Q: What does HISS give for C4H16Cl4FeN2 [P21/c] (under 0.5 GPa pressure)?
A: The largest spin moment on one atom is 3.595 μB.

Task: estimate the DFT-HSE06 result for BaMnS2O8 [R-3].
Answer: largest spin moment on one atom 4.637 μB

Q: What does DFT-HSE06 give for the Fe-Co-Ni-Pd compound Fe3Co6Ni2Pd4 [Cm] (Cm chemical order, 33% hetero-pairs)?
A: The largest spin moment on one atom is 3.295 μB.

Task: estimate the DFT-HSE06 result for La3TiAl2O9 [P-3m1] (at 3 GPa).
Answer: largest spin moment on one atom 0.814 μB

Q: What does DFT-r2SCAN give for the Hf-Zr-Co compound Hf4ZrCo5 [P4/mmm]?
A: The largest spin moment on one atom is 1.434 μB.

Task: estimate the DFT-HSE06 result for Cr2SbTe6 [P-31m].
Answer: largest spin moment on one atom 3.133 μB

Q: What does DFT-r2SCAN give for monoclinic nickel(II) tungstate (+1.5% axial strain in the [010] direction)?
A: The largest spin moment on one atom is 1.668 μB, the energy relative to the unstrained cell is 1.261 meV/atom and the uniaxial stress, positive in tension is 2.729 GPa.
Experiment gives unstrained NiWO4 (P2/c) an ordered moment of 2.25 μB (single crystal, for Ni, single-crystal neutron diffraction).

Q: What does DFT (LDA) give for ReTe2Cl12 [P-1] (+2.4% uniaxial strain along [001])?
A: The largest spin moment on one atom is 1.955 μB.

Task: estimate the DFT-HSE06 result for Cs2PbCrCl6 [Fm-3m] (spins ferromagnetic).
Answer: largest spin moment on one atom 3.676 μB

Task: estimate the DD-PBE0 result for rubidium chromium selenide (RbCrSe2) [R-3m].
Answer: largest spin moment on one atom 3.082 μB

Task: estimate the DFT-HSE06 result for iron manganese oxide (FeMnO3) [P21/m].
Answer: largest spin moment on one atom 3.667 μB

Task: estimate the PBEsol+SOC result for alpha-oxygen (O) (under 1.5 GPa pressure).
Answer: largest spin moment on one atom 0.807 μB and largest orbital moment on one atom, in size 0.001 μB

Task: estimate the DFT-r2SCAN result for double perovskite Ba2NiMoO6.
Answer: largest spin moment on one atom 1.686 μB and median energy of the optical transitions 5.819 eV
Measurements on Ba2NiMoO6 (Fm-3m) find an ordered moment of 2.04 μB (for Ni, neutron powder diffraction).

Task: estimate the DFT (LDA) result for sodium nickel lead oxide (Na2NiPbO4) [P2/m].
Answer: largest spin moment on one atom 1.504 μB

Task: estimate the DFT-HSE06 result for scandium iridium chromium oxide (Sc2IrCrO8) [Cmmm].
Answer: largest spin moment on one atom 1.400 μB

Task: estimate the DFT (LDA) result for C18H19Cl2FeN6O3S2 [Cc].
Answer: largest spin moment on one atom 3.905 μB

Q: What does B3LYP give for Na3CrH6 [C2/m] (-1.5% biaxial strain in the (001) plane)?
A: The largest spin moment on one atom is 2.043 μB and the median energy of the optical transitions is 8.770 eV.

Q: What does PBEsol+D3(BJ) give for C14H8CuN6O2 [P-1] (at 3 GPa)?
A: The largest spin moment on one atom is 0.446 μB.

Q: What does DFT-PBEsol give for magnesium nickel gallium oxide (Mg2NiGaO6) [R3]?
A: The largest spin moment on one atom is 0.259 μB.

Q: What does DFT-r2SCAN give for ErOCl [P4/nmm] (remark: doubtful: the cell isn't fully relaxed)?
A: The largest spin moment on one atom is 2.877 μB.

Task: estimate the DFT-PBEsol result for calcium chromium sulfide (CaCr2S4) [P2/m] (120-degree spiral spin configuration).
Answer: largest spin moment on one atom 2.869 μB and energy relative to the parallel start -2.207 meV per Cr atom

Task: estimate the DFT-HSE06 result for Zr2V2S7Se [Cm] (on the lattice of Zr2Sn2S7Se).
Answer: largest spin moment on one atom 1.356 μB

Q: What does DFT-HSE06 give for sodium rhodium fluoride (NaRhF6) [R-3] (ε_biax = +1% in the (0001) plane)?
A: The largest spin moment on one atom is 1.364 μB.

Q: What does DFT-PBEsol give for Ba2VO3H [Immm] (at 12 GPa) (remark: doubtful: it relaxed to a cell whose proportions differ from the given one's by over 8%)?
A: The largest spin moment on one atom is 1.166 μB.

Q: What does EV93 give for zinc nickel oxide (ZnNiO2) [Pmmm]?
A: The largest spin moment on one atom is 1.432 μB.

Q: What does r2SCAN50 give for magnesium nickel tin oxide (MgNiSn2O6) [R3] (↑↓↑↓ spin stacking of (0001) planes)?
A: The largest spin moment on one atom is 1.843 μB and the energy relative to the ferromagnetic start is 0.57 meV per Ni atom.

Q: What does DFT-HSE06 give for the Nb-Fe-Rh compound NbFe4Rh [F-43m] (parallel spin configuration)?
A: The largest spin moment on one atom is 2.762 μB.

Task: estimate the PBE+U result for potassium scandium cobalt oxide (K3ScCo2O6) [Pnnm].
Answer: largest spin moment on one atom 2.860 μB

Q: What does DFT-HSE06 give for MgMn2SeTe2 [Immm] (remark: not the ground state)?
A: The largest spin moment on one atom is 4.599 μB.

Task: estimate the DFT-HSE06 result for CmCl3 [P63/m] (+3.6% [11-20]/[1-100] shear strain).
Answer: largest spin moment on one atom 6.782 μB

Task: estimate the MS2 result for rubidium ferrate [Cmcm] (↑↓↑↓ spin stacking of (001) planes).
Answer: largest spin moment on one atom 1.163 μB

Q: What does r2SCAN+D3(BJ) give for C8H28F6N2O4V2 [P-1]?
A: The largest spin moment on one atom is 0.793 μB.